Q: What does r²SCAN+D3(BJ)-ATM give for LiRhF6 (R-3)?
A: The volume per atom is 12 Å3/atom.
In experiments on LiRhF6 (R-3), the volume is 12.33 Å³/atom (diffraction).